Simulation summary

When rock-salt LaAs (space group Fm-3m) (+4.5% biaxial strain in the (001) plane) is calculated with PBE, the mean atomic volume is 32 Å3/atom. Measurements on unstrained LaAs (Fm-3m) find a volume of 29.09 Å³/atom (diffraction).
When Ba3Fe2O5S (space group P4/mmm, no. 123) is calculated with MACE-MPA-0 (machine-learned potential), the lowest zone-center optical phonon frequency (negative if imaginary) is 52.72 cm-1.
When Cd5Hg3S7Se (space group R3m) (+3% uniaxial strain along [0001]) is calculated with PBE, the mean atomic volume is 27 Å3/atom.
We ran PBE on Tb3Fe4Si4 (space group Immm, no. 71) and found that its lattice parameter a is 4.105 Å, its cell length b is 6.599 Å and its unit-cell parameter c is 13.37 Å.
We ran LDA on ZrHf3Si4 (space group Pm, no. 6) and found that its electronic DOS in a window of about ±0.4 eV centered on the Fermi energy is 0.285 states/eV per atom.
When Sc2InGaS6 (space group R3, no. 146) is calculated with LDA, the mean atomic volume is 20 Å3/atom.
We ran PBE on Sc2InGaSe6 (space group R3) (-1% biaxial strain in the (0001) plane) (remark: doubtful: the gap is so narrow that the bands may be inverted) and found that its hole eff. mass (directional harmonic avg.) is 0.480 m_0.
We ran HSE06@PBE on baddeleyite-type HfO2 (under biaxial strain of +2% in the (001) plane) and found that its theoretical Eg^dir is 5.801 eV. Experimentally, unstrained HfO2 (monoclinic, P21/c) has a smallest direct gap of 5.61 eV (powder, 300 K, diffuse reflectance).
When HfIr2NiSi4 (space group Pm) is calculated with r2SCAN, the electronic DOS in a window of about ±0.2 eV centered on the Fermi energy is 0.445 states/eV per atom.
When Ce2Pt2CdPb (space group Cm) is calculated with PBE, the magnetic moment per atom is 0.2 Bohr magnetons per atom.
We ran PBEsol on AlTaO4 (space group Cmc2_1, no. 36) (remark: doubtful) and found that its conduction-band effective mass is 2.17 m_0.
We ran r2SCAN on 15R-ZnS (space group R3m) (started as R3m (form 2)) and found that its theoretical energy band gap is 2.7 eV. When ZnS (phase not stated) is measured, the band gap is 3.68 eV (300 K).
We ran PBE+D3(BJ) on Ga4S3Te3 (space group Cm, no. 8) and found that its mean atomic volume is 24 Å3/atom.
When Sr3HfTi2O9 (space group Cmmm, no. 65) is calculated with MACE-MPA-0 (machine-learned potential), the E_f is -3.4 eV per atom.
We ran HSE06@PBE on Cd2SSe (space group P3m1, no. 156) (1 GPa) and found that its theoretical energy band gap is 1.7 eV.
We ran rigid-ion Morse (force field) on Sr2ZrGeO6 (space group Fm-3m, no. 225) and found that its mean atomic volume is 13 Å3/atom.
We ran PBEsol on FePt2Mn (space group Pmmm) (-3% uniaxial strain along [010], other dimensions held) and found that its magnetic moment per atom is 0.0 Bohr magnetons per atom.
We ran PET-OMAD-S (machine-learned potential) on CdZnTe2 (space group P3m1) (-3% biaxial strain in the (0001) plane) (remark: without LO-TO splitting) and found that its top zone-centre optical mode is 184 cm-1.
We ran r2SCAN on HfTi3Si2Ge2 (space group Pm) and found that its mean atomic volume is 16 Å3/atom.
We ran PBEsol on α-B (space group R-3m, no. 166) (shear strain of +1.2% between the [1-100] and [0001] directions) and found that its theoretical energy band gap is 1.3 eV. Experimentally, unstrained B (phase not stated) has a band gap of 1.6 eV.
We ran r2SCAN on BaGa5 (space group P6/mmm, no. 191) and found that its lowest zone-center optical phonon frequency (negative if imaginary) is 60.30 cm-1.
We ran HSE06 on MgGe3Zn2O6 (space group P3m1, no. 156) (same cell size and shape as MgSn3Zn2O6) and found that its theoretical Eg^dir is 2.173 eV.
We ran PBEsol0 on YGa3Al4N8 (space group Cm, no. 8) and found that its theoretical Eg^dir is 4.563 eV.
We ran LDA+U on Cu2CdPbO4 (space group P4mm, no. 99) (remark: doubtful) and found that its largest local magnetic moment (spin contribution) is 0.004 Bohr magnetons.
When CsO3Cl (space group Pnma) (+1.2% biaxial strain in the (001) plane) is calculated with r2SCAN, the mean atomic volume is 22 Å3/atom. In the lab, unstrained CsO3Cl (R3m) shows a volume of 19.67 Å³/atom (298 K, diffraction).
When GaAl2As3 (space group P3m1) (on the lattice of GaAl2P3) is calculated with GW (G₀W₀@PBE), the theoretical energy band gap is 1.8 eV.
When GdAlO3 (space group P3m1) (on the lattice of GdScO3) is calculated with LDA, the magnetic moment per atom is 1.4 Bohr magnetons per atom.
When Ti4FeS8 (space group C2/m, no. 12) (2.5 GPa) is calculated with r2SCAN, the lattice parameter a is 10.97 Å, the cell length b is 6.743 Å, the unit-cell parameter c is 7.943 Å, the density ρ is 3.897 g cm⁻³, the mean nearest-neighbour distance is 2.333 Å and the d_min(Ti–first shell) is 2.367 Å.
We ran r2SCAN on MgZnSSe (space group P3m1, no. 156) (1.5 GPa) and found that its conduction-band effective mass is 0.21 m_0.
We ran PBEsol on TiPbCSn (space group P3m1, no. 156) and found that its lattice parameter a is 3.408 Å, its unit-cell parameter c is 16.24 Å, its density ρ is 7.846 g cm⁻³, its mean nearest-neighbour distance is 2.395 Å, its d_min(Sn–first shell) is 2.119 Å and its maximum first-shell Sn–neighbour separation r_max is 2.138 Å.
We ran PBEsol on TaMo3 (space group Cmmm, no. 65) and found that its mean atomic volume is 16 Å3/atom.
We ran HSE06@PBE on orthorhombic K3SbS4 and found that its theoretical Eg^dir is 3.217 eV.